Compound	Symmetry	Functional	Remark	Enthalpy of formation [eV/atom]	observed
NbNi3	P63/mmc	OFR2	doubtful: it includes the strain energy of another functional's geometry	-0.30	NbNi3 (Pmmn): formation enthalpy = -127.2 kJ/mol (powder, calorimetry)
orthorhombic Pt3Cu2Al	Cmmm	r2SCAN meta-GGA	-	-0.57	-
rhombohedral CsInTlBi	R3m	DFT (PBEsol)	-	-0.13	-
tetragonal SrAu4Bi4	I4/m	r2SCAN meta-GGA	-	-0.25	-
tetragonal CrAu3	I4/mmm	PET-OMat-S (machine-learned potential)	-	0.03	-
cubic V7Ru	Im-3m	HSE06 hybrid DFT	-	-0.22	-
CaYAg2Sn2	P-3m1	rev-vdW-DF2	-	-0.49	-
rhombohedral NaYSSe	R3m	DFT (PBEsol)	-	-1.81	-
TiRhPdGa	F-43m	PET-OMat-S (machine-learned potential)	-	-0.71	-
trigonal Ni2Pd4Cu3In3	P3m1	r2SCAN meta-GGA	-	-0.21	-
orthorhombic SnClI	Pnma	optB88-vdW	-	-1.32	-
Ba2FePbO6	Fm-3m	DFT-LDA	not the ground state; doubtful: it includes the strain energy of another functional's geometry	-2.19	-
monoclinic AuNi3Sn3	Cm	HSE06 hybrid DFT	doubtful: it includes the strain energy of another functional's geometry	-0.17	-
Mo4S3SeTe4	P3m1	vdW-DF2	-	-0.41	-
monoclinic MoNb2Si3Ge3	C2	r2SCAN+SOC	-	-0.33	-
InGe2Te3	Immm	r2SCAN+SOC	doubtful: it includes the strain energy of another functional's geometry	-0.11	-
rhombohedral Al6O	R-3m	HSE06 hybrid DFT	-	-0.48	-
Y2Al3	Cmcm	r2SCAN meta-GGA	-	-0.52	-
tetragonal Ti6TlInN2	P4/mmm	TPSS	doubtful: it includes the strain energy of another functional's geometry	-0.87	-
HfNF	R-3m	HSE06 hybrid DFT	-	-2.64	-
trigonal CoAu2CuIn	P3m1	DFT (PBEsol)	-	0.20	-
ZrRh4Au4	I4/mmm	PET-OMat-S (machine-learned potential)	-	-0.20	-
cubic RuSi	Fm-3m	HSE06 hybrid DFT	doubtful: it includes the strain energy of another functional's geometry	-0.06	RuSi (phase not stated): formation enthalpy = -67 kJ/mol (298 K)
monoclinic PbSi4C5	Cm	TPSS	doubtful: it includes the strain energy of another functional's geometry	0.08	-